Computed values

| crystal | space group | system | method | remark | result | measured |
|---|---|---|---|---|---|---|
| VFeCoGa | F-43m | - | DFT (LDA) | - | near-Fermi-level density of states (DOS, window half-width ≈ 0.2 eV) 1.085 states/eV per atom; ⟨v_F⟩ 1.427 10⁵ m/s; spin polarization near the Fermi level 44.21 %; maximum spin magnetic moment on a single atom 0.406 μ_B | - |
| Cd₅O₆Zn | P4̄m2, No. 115 | - | DFT-r2SCAN | - | calculated band gap 0.63 eV | Cd5O6Zn (alloy, Fm-3m): optical gap = 2.88 eV (film, optical absorption) |
| Cd₃Hg₂MgS₆ | P3m1, No. 156 | uniaxial strain ∥ [112̄0]: -0.8% | DFT-HSE06 | - | calculated band gap 1.34 eV | - |
| Sc3In2Al2N7 | R-3m | +2% biaxial strain in the (0001) plane | PBE0 | - | calculated band gap 2.48 eV | - |
| C₂HfNbTa₂ | P1̄, No. 2 | - | vdW-DF2 | - | formation enthalpy -0.57 eV atom⁻¹ | - |
| S₅SeTeZn₇ | Cm, No. 8 | - | DFT-PBEsol | - | isotropic aggregate V_P 4.909 km s⁻¹; transverse wave speed c_T in a polycrystalline solid 2.601 km s⁻¹; Debye temperature from elastic constants 315.0 K | - |
| InSbSn | P3m1, No. 156 | - | DFT (LDA) | - | near-Fermi-level density of states (DOS, window half-width ≈ 0.4 eV) 0.396 states/eV per atom | - |
| CdGaInSe₂Te₂ | C2, No. 5 | uniaxial strain ∥ [001]: +1.2% | DFT-PBEsol | doubtful | average ε_∞ 9.009; n_avg (long-wavelength limit, mean over directions) 3.001 | - |